Computed values

Experiment gives CaTiO3 (Pnma) a volume of 11.18 Å³/atom (diffraction). Calculations on CaTiO₃ (space group R3c) with r²SCAN yield a volume of 11.3 Å³ per atom.
Calculations on BeGeP2 (space group Pna21) with r²SCAN yield a density of 3.41 g/cm³, an energy above competing phases of 13 meV/atom and a cohesive energy of 3.94 eV/atom.